We ran GGA-PBEsol on TiSn2Si3O12 in P2 (-1% biaxial strain in the (100) plane) and found that its strain-induced change in total energy is 0.464 meV atom⁻¹ and its half-trace of the in-plane stress tensor (compression negative) is -0.476 GPa.

We ran LDA on MgTi4O8 in R-3m ((0001)-plane biaxial strain: +0.5%) and found that its calculated E_gap is 0.00 eV.

We ran GGA-PBEsol on face-centered cubic erbium (ε_[001] = +0.8%, uniaxial) and found that its calculated E_gap is 0.00 eV. When unstrained Er (P63/mmc) is measured, the band gap is 0 eV (a metal, no gap).

When TiSi2O6 in C222 is calculated with HSE03, the calculated lowest direct bandgap is 5.853 eV.

When Sc2NbVAl4Sb4 in C222 is calculated with MACE-MPA-0 (machine-learned potential), the mean atomic volume is 19.7 Å³ per atom.

When MnC2O6 in P21/c ((001)-plane biaxial strain: +1.2%) is calculated with r2SCAN+D3(BJ), the mean atomic volume is 13.5 Å³ per atom. As measured, unstrained MnC2O6 (C2/c) has a volume of 14.68 Å³/atom (diffraction).

We ran GGA-PBEsol on LiS (lithium disulfide) in P63/mmc (remark: doubtful) and found that its static εr is 11.5.

When LaY5Al2O12 in Cm (+2.25% shear, axes [001] and [010]) is calculated with r²SCAN, the calculated E_gap is 5.00 eV.

When HfTaMoSi6 in P2 is calculated with MACE-MPA-0 (machine-learned potential), the shear modulus (VRH average) is 128.1 GPa, the VRH Young's modulus is 320.7 GPa, the Poisson's ratio from the Hill-averaged bulk and shear moduli is 0.252, the longitudinal acoustic velocity (polycrystalline average) is 7.021 km/s, the S-wave velocity of the polycrystalline material is 4.042 km/s and the Debye temperature ΘD from the average sound velocity is 545.7 K.

We ran r2SCAN+D3(BJ) on a 2D sheet of BiSbSe2Te and found that its VBM depth below vacuum is 5.80 eV.

When ZrTi4N5 in Immm ((001)-plane biaxial strain: -1%) is calculated with r²SCAN, the distance from nitrogen to the furthest atom in its first coordination sphere is 2.227 Å and the out-of-plane strain normal to (001) is 0.665 %.

When Mg2GeSiO6 in R3 is calculated with WC (remark: doubtful: it includes the strain energy of another functional's geometry), the formation enthalpy is -2.50 eV per atom.

When NiAs-type PtBi in P63/mmc is calculated with GGA-PBEsol, the softest optical mode frequency at q = 0 (negative if unstable) is 69.59 cm-1.

When Bi2Sb2S3Se3 in R3m is calculated with PBE+D3(BJ), the softest optical mode frequency at q = 0 (negative if unstable) is 21.49 cm-1.

When HgZnSe2 in R3m ((0001)-plane biaxial strain: +2%) is calculated with optB86b-vdW, the mean atomic volume is 27.0 Å³ per atom.

When VMoN2 in P-6m2 (-1.5% equibiaxial strain in (0001), other strain components zero) is calculated with GGA-PBE, the mean density of states in a window of roughly ±0.2 eV centred on EF is 0.490 states/eV per atom.

We ran r²SCAN on SrSc2ZrO6 in R32 and found that its effective mass of electrons is 0.76 m0.

We ran PET-OMat-S (machine-learned potential) on SbGaAs2 in P-4m2 (remark: without LO-TO splitting) and found that its top zone-centre optical mode is 197 cm-1.

When Na4MgAu in I422 ((110)-plane biaxial strain: +3%) is calculated with GGA-PBE, the mean density of states in a window of roughly ±0.2 eV centred on EF is 0.405 states/eV per atom, the strain-induced change in total energy is 6.072 meV atom⁻¹ and the half-trace of the in-plane stress tensor (compression negative) is 1.059 GPa.

We ran GGA-PBE on YScGaN3 in P3m1 (ε_[11-20] = +2%, uniaxial) and found that its direction-averaged hole mass mh (harmonic mean) is 0.635 m0.

We ran GGA-PBE on IrCu3Al8 in C222 ((001)-plane biaxial strain: +3%) and found that its mean density of states in a window of roughly ±0.4 eV centred on EF is 0.425 states/eV per atom and its half-trace of the in-plane stress tensor (compression negative) is 4.596 GPa.

When NaAg2PS4 in I-42m is calculated with GGA-PBEsol, the mean atomic volume is 21.7 Å³ per atom.

When E-phase TiNiSi ((001)-plane biaxial strain: -1.5%) is calculated with CHGNet 0.3.0 (machine-learned potential), the mean atomic volume is 13.2 Å³ per atom. Measurements on unstrained TiNiSi (Pnma) find a volume of 13.19 Å³/atom (diffraction).

We ran GGA-PBEsol on Cs2Pb2Br3I3 in Pmmm (at 1 GPa) and found that its distance from cesium to the furthest atom in its first coordination sphere is 4.388 Å and its volumetric strain is -4.595 %.

When CoCu2 in P-3m1 is calculated with GGA-PBE, the mean density of states in a window of roughly ±0.2 eV centred on EF is 0.739 states/eV per atom, the Fermi-surface average of vF is 4.025 10⁵ m/s, the spin polarization near EF is -53.57 % and the highest spin magnetic moment among all atomic sites is 1.523 μ_B.

When BiNbTe4 in Imma ((010)-plane biaxial strain: +1%) is calculated with r²SCAN, the distance from tellurium to the furthest atom in its first coordination sphere is 3.409 Å and the out-of-plane strain normal to (010) is -1.149 %.

When TiO2 (titanium dioxide) in Pnma is calculated with GGA-PBE, the direction-averaged hole mass mh (harmonic mean) is 2.780 m0. When TiO2 (anatase, I41/amd) is measured, the hole mass is 0.8 m_e.

We ran GGA-PBE on GeSiN2O in Cm (ε_[010] = -1.5%, uniaxial) and found that its effective mass of electrons is 0.45 m0.

When 1T-palladium ditelluride (under an applied pressure of 2 GPa) is calculated with LAK, the mean density of states in a window of roughly ±0.2 eV centred on EF is 0.481 states/eV per atom and the Fermi-surface average of vF is 6.590 10⁵ m/s.

When Sn4SSe3 in Pmm2 is calculated with r²SCAN (remark: doubtful: it includes the strain energy of another functional's geometry), the formation enthalpy is -0.43 eV per atom.

We ran r²SCAN on Zr2TiVSi4 in Pmm2 and found that its a is 3.618 Å, its b lattice parameter is 7.427 Å, its length of lattice vector c is 4.838 Å, its density is 5.027 g/cm3, its nearest-neighbor distance averaged over all atoms is 2.569 Å and its shortest V–neighbor distance in the first coordination shell is 2.496 Å.

When In2GaAl2P5 in Cm ((100)-plane biaxial strain: +1.5%) is calculated with GFN1-xTB (tight binding), the strain-induced change in total energy is 4.044 meV atom⁻¹ and the half-trace of the in-plane stress tensor (compression negative) is 1.821 GPa.